Calculated properties

LDA gives ordered Cd0.75Zn0.25Te in Pm, monoclinic a volume per atom of 32 Å³ per atom.
r²SCAN predicts that wolframite-type ScTaO4 in P2/c, monoclinic has a formation enthalpy of -3.5 eV/atom.
PBEsol predicts that Pd3Cd2 in I4/mmm, tetragonal (remark: without LO-TO splitting) has a highest optical phonon frequency at Γ of 197 1/cm.
LDA gives Ni2Cu3Al3 in P-62m, hexagonal (remark: doubtful: it includes the strain energy of another functional's geometry) a formation enthalpy of -0.3 eV/atom.
HSE06 predicts that ordered Mg0.75Zn0.25O in Cmmm, orthorhombic has a theoretical energy gap of 5.3 eV.
LDA predicts that Na2ScGaS4 in I-4, tetragonal has a theoretical energy gap of 2.5 eV.
HSE06+D3 gives LaPtI in P-3m1 (+1.5% biaxial strain in the (0001) plane) a theoretical smallest direct gap of 1.506 eV, an E_strain of 3.801 meV atom⁻¹ and an average in-plane normal stress (+ tensile, − compressive) of 1.013 GPa.
r2SCAN+rVV10 gives Ge3S2Se4 in P-3m1, trigonal a density of states N(E) averaged over approximately E_F ± 0.2 eV of 0.137 states/eV per atom.
HSE06 gives NbTiC2 in Pmmn, orthorhombic a theoretical energy gap of 0.0 eV.
r²SCAN predicts that Sc2ZnSnN4 in Pm, monoclinic has a m_e* of 0.20 m_0.
vdW-DF3-opt2 gives Ca2CdO3 in Immm a min. optical phonon freq. at Γ (imag. as negative) of -192.8 1/cm.
In experiments on unstrained Mg3BN3 (P63/mmc), the volume is 12.46 Å³/atom (diffraction). PBEsol predicts that Mg3BN3 in P63/mmc, hexagonal (+1.5% biaxial strain in the (0001) plane) has a volume per atom of 13 Å³ per atom.
PBEsol predicts that RhPt4Al5 in P4/m, tetragonal has a formation enthalpy of -1.0 eV/atom.
SevenNet-l3i5 (machine-learned potential) gives NbFeIrNi in P2/m, monoclinic a volume per atom of 14 Å³ per atom.
r²SCAN gives Li3TaO4 in C2/m, monoclinic (remark: doubtful: two programs disagree under PBEsol) a static k value of 35.
HSE06+D3(BJ) gives SnSTe in P63mc (+2% uniaxial strain along [1-100]) a theoretical energy gap of 0.0 eV.
revTPSS predicts that ordered Ba0.5Ca0.5Mg3La2 in I4/mmm, tetragonal (remark: doubtful: it includes the strain energy of another functional's geometry) has a formation enthalpy of -0.1 eV/atom.
PBEsol predicts that ordered IrPTe0.75S0.25 in R3, rhombohedral (-3% biaxial strain in the (0001) plane) has a volume per atom of 17 Å³ per atom.
PBEsol predicts that Pt4SO3 in I-42m has a volume per atom of 14 Å³ per atom.
r²SCAN predicts that CuZrSe2 in P-3m1, trigonal (on the lattice of LiZrSe2) has a product of resistivity and electron mean free path in the ab plane of 12.52 10⁻¹⁶ Ω m² and a ρ_0 × λ (∥ c) of 91.68 10⁻¹⁶ Ω m².
Measurements on unstrained GaP0.5As0.5 (alloy, F-43m) find a band gap of 2.0 eV (300 K). HSE06 predicts that CuPt-ordered GaP0.5As0.5 (+0.5% biaxial strain in the (0001) plane) has a theoretical energy gap of 1.8 eV.
r²SCAN predicts that cubic CdF2 (-1.5% uniaxial strain along [111]) has an E_strain of 0.729 meV atom⁻¹ and a longitudinal stress in uniaxial tension (+) or compression (−) of -1.091 GPa.
LDA predicts that Ti4PAsBiSb in P2/m, monoclinic (-3% biaxial strain in the (001) plane) has a density of states N(E) averaged over approximately E_F ± 0.2 eV of 0.700 states/eV per atom.
AM05 gives MnRhPtAu in Pmmm, orthorhombic (remark: doubtful: it includes the strain energy of another functional's geometry) a formation enthalpy of -0.1 eV/atom.
PBEsol gives RbAuF6 in R-3, rhombohedral a static k value of 6.
r2SCANh gives ZnAl2GeN4 in I-42m, tetragonal a theoretical smallest direct gap of 4.118 eV.
PBEsol gives SrAlGaB2O7 in R3, rhombohedral (+3% biaxial strain in the (0001) plane) (remark: without LO-TO splitting) a highest optical phonon frequency at Γ of 1230 1/cm.
LDA predicts that Ga2AlP2As in I-4m2, tetragonal has a theoretical energy gap of 1.3 eV.
mBEEF gives Heusler ScPt2In a formation enthalpy of -1.0 eV/atom.
HSE06 predicts that La2Rh4NiPtB2 in I4/mmm, tetragonal has a B_0 of 177 GPa.
r²SCAN gives Ta2NbCN2 in Pm, monoclinic a theoretical energy gap of 0.0 eV.
HSE06 gives ScPt7 in Fm-3m, cubic a density of states N(E) averaged over approximately E_F ± 0.2 eV of 0.765 states/eV per atom, a Voigt–Reuss–Hill shear modulus of 61.46 GPa, a VRH-averaged elastic modulus E of 169.9 GPa, a C11 of 301.8 GPa, a C12 of 211.2 GPa and a C44 of 75.40 GPa.